{"formula": "Cu2Tl2STe3", "sg": "C2", "xc": "mBEEF", "calculated bandgap energy [eV]": 0.0}
{"formula": "TiPdCu2", "sg": "Pmmn", "xc": "MACE-MPA-0 (machine-learned potential)", "Voigt–Reuss–Hill shear modulus [GPa]": 57.09, "E_VRH [GPa]": 152.2, "Poisson's ratio (Voigt–Reuss–Hill average)": 0.333, "longitudinal wave speed cL in a polycrystal [km/s]": 5.192, "transverse elastic wave velocity in the polycrystal [km/s]": 2.599, "Debye temperature (elastic) [K]": 361.7}
{"formula": "ordered MnHgSe0.5Te1.5", "sg": "P3m1, no. 156", "xc": "GGA-PBEsol", "remark": "not the ground state", "transverse elastic wave velocity in the polycrystal [km/s]": 1.317, "Debye temperature (elastic) [K]": 141.0}
{"formula": "SiSe2", "sg": "I-42d, no. 122", "case": "(001) biaxial strain, ε∥ = +3.6%, ε⊥ = 0", "xc": "WC", "E(ε) − E(0) [meV atom⁻¹]": 6.824, "average in-plane stress (tensile positive) [GPa]": 1.266}
{"formula": "HfIr2Ga", "sg": "I4/mmm, no. 139", "xc": "r²SCAN", "electronic DOS in a window of about ±0.2 eV centered on the Fermi energy [states/eV per atom]": 0.206, "Fermi velocity averaged over the Fermi surface [10⁵ m/s]": 9.364, "Drude ħω_p (rms average over x, y and z) [eV]": 5.614, "Drude ħω_p (ab-plane component) [eV]": 2.375, "Drude ħω_p (c-axis component) [eV]": 9.126, "bulk resistivity × MFP, directional mean [10⁻¹⁶ Ω m²]": 15.22}
{"formula": "Pt4Cu3", "sg": "R3", "xc": "EAM (force field)", "remark": "without LO-TO splitting", "top zone-centre optical mode [cm-1]": 218}
{"formula": "WCo", "sg": "Pmma, no. 51", "xc": "PBEsol+SOC", "electronic DOS in a window of about ±0.4 eV centered on the Fermi energy [states/eV per atom]": 0.925}
{"formula": "Ba2O8I3Br", "sg": "C2", "xc": "GGA-PBEsol", "directional harmonic mean hole mass ⟨1/mh*⟩⁻¹ [m₀]": 1.203, "Γ-point frequency of the computational cell's topmost phonon branch [cm-1]": 724.6}
{"formula": "TiCoNi", "sg": "Imma, no. 74", "xc": "PBEsol+SOC", "electronic DOS in a window of about ±0.4 eV centered on the Fermi energy [states/eV per atom]": 1.402, "maximum spin magnetic moment on a single atom [μB]": 0.545, "maximum on-site orbital magnetic moment (absolute value) [μB]": 0.037}
{"formula": "SrGeF6", "sg": "Fm-3m, no. 225", "case": "ε_biax = +2.4% in the (111) plane", "xc": "r²SCAN", "remark": "without LO-TO splitting", "top zone-centre optical mode [cm-1]": 654}
{"formula": "Y2Zr2Zn3Cd", "sg": "I4mm", "xc": "PET-MAD-S 1.6 (machine-learned potential)", "Voigt–Reuss–Hill shear modulus [GPa]": 22.50, "E_VRH [GPa]": 61.27, "Γ-point frequency of the computational cell's topmost phonon branch [cm-1]": 182.7, "E_mix (ref. YZrZn2 and YZrCd2, both P4/mmm) [meV atom⁻¹]": 17.58, "Poisson's ratio (Voigt–Reuss–Hill average)": 0.362, "longitudinal wave speed cL in a polycrystal [km/s]": 3.991}
{"formula": "MoVSe2Te2", "sg": "P3m1, no. 156", "xc": "LAK", "electronic DOS in a window of about ±0.2 eV centered on the Fermi energy [states/eV per atom]": 0.141, "spin polarisation of the electronic states near the Fermi level [%]": 19.50, "maximum spin magnetic moment on a single atom [μB]": 1.153}
{"formula": "K5H4F", "sg": "Immm, no. 71", "xc": "r²SCAN", "remark": "without LO-TO splitting", "top zone-centre optical mode [cm-1]": 787}
{"formula": "MoP2", "sg": "C2/m, no. 12", "xc": "MACE-MPA-0 (machine-learned potential)", "Voigt–Reuss–Hill shear modulus [GPa]": 88.67, "E_VRH [GPa]": 225.9, "Poisson's ratio (Voigt–Reuss–Hill average)": 0.274, "longitudinal wave speed cL in a polycrystal [km/s]": 6.947, "transverse elastic wave velocity in the polycrystal [km/s]": 3.876, "Debye temperature (elastic) [K]": 523.2}
{"formula": "NiRu3Cu8", "sg": "P-3m1", "case": "on the lattice of Co3NiCu8", "xc": "HSE", "electronic DOS in a window of about ±0.4 eV centered on the Fermi energy [states/eV per atom]": 0.386}
{"formula": "B2Al4Sb5As", "sg": "P3m1", "xc": "HSE", "bulk modulus [GPa]": 68}
{"formula": "Fe8Ga2AlZn", "sg": "P-1, no. 2", "xc": "GGA-PBEsol", "electronic DOS in a window of about ±0.4 eV centered on the Fermi energy [states/eV per atom]": 0.549, "spin polarisation of the electronic states near the Fermi level [%]": -7.69, "Voigt–Reuss–Hill shear modulus [GPa]": 70.41, "E_VRH [GPa]": 186.6, "Γ-point frequency of the computational cell's topmost phonon branch [cm-1]": 365.9, "maximum spin magnetic moment on a single atom [μB]": 2.268}
{"formula": "SrYScTe4", "sg": "P2/m", "case": "+2.4% biaxial strain in the (001) plane", "xc": "GGA-PBEsol", "E(ε) − E(0) [meV atom⁻¹]": 7.694, "average in-plane stress (tensile positive) [GPa]": 1.450}
{"formula": "ordered Hf0.5Ti0.5Ga", "sg": "P4/mmm, no. 123", "xc": "HSE", "calculated bandgap energy [eV]": 0.0}
{"formula": "PtIr", "sg": "Pmmn, no. 59", "xc": "GGA-PBEsol", "cell volume per atom [Å³/atom]": 15}
{"formula": "ordered Cs1.5K0.5Te", "sg": "P-4m2, no. 115", "xc": "GGA-PBEsol", "formation energy from the elements [eV/atom]": -1.0}
{"formula": "Cs2SrSnTe4", "sg": "I-42m", "xc": "r²SCAN", "lowest zone-center optical phonon frequency (negative if imaginary) [cm-1]": 42.63}
{"formula": "NiCoAl", "sg": "Cmcm", "xc": "HSE", "magnetic moment [μ_B/atom]": 0.6}
{"formula": "ordered Sc0.5Al0.5N", "sg": "P4/mmm, no. 123", "xc": "SCAN", "cell volume per atom [Å³/atom]": 10}
{"formula": "Hf2SnS4Se2", "sg": "P-3m1, no. 164", "case": "shear strain of +5.4% between the [0001] and [1-100] directions", "xc": "SCAN+rVV10", "E(ε) − E(0) [meV atom⁻¹]": 1.369, "shear stress component [GPa]": 0.423}
{"formula": "BaMgCu2V2O8", "sg": "P-3, no. 147", "xc": "r²SCAN", "lowest zone-center optical phonon frequency (negative if imaginary) [cm-1]": 72.58}
{"formula": "V2Ni", "sg": "Fmmm", "xc": "GGA-PBEsol", "remark": "without LO-TO splitting", "top zone-centre optical mode [cm-1]": 293}
{"formula": "Tl2Pb2S3", "sg": "C2/m, no. 12", "xc": "BEEF-vdW", "directional harmonic mean hole mass ⟨1/mh*⟩⁻¹ [m₀]": 0.280}
{"formula": "Ca3MoO6", "sg": "R-3", "xc": "GGA-PBEsol", "remark": "without LO-TO splitting", "top zone-centre optical mode [cm-1]": 765}
{"formula": "ZrCo2P2", "sg": "P-3m1", "case": "at 3 GPa", "xc": "r²SCAN", "volume strain εV [%]": -1.542}
{"formula": "beta-W", "case": "ε_biax = +1.5% in the (001) plane", "xc": "GFN1-xTB (tight binding)", "cell volume per atom [Å³/atom]": 18, "experimental value": "unstrained W (Pm-3n): volume 16.42 Å³/atom (diffraction)"}
{"formula": "SrLiSF", "sg": "P4/nmm, no. 129", "xc": "GGA-PBEsol", "cell volume per atom [Å³/atom]": 17}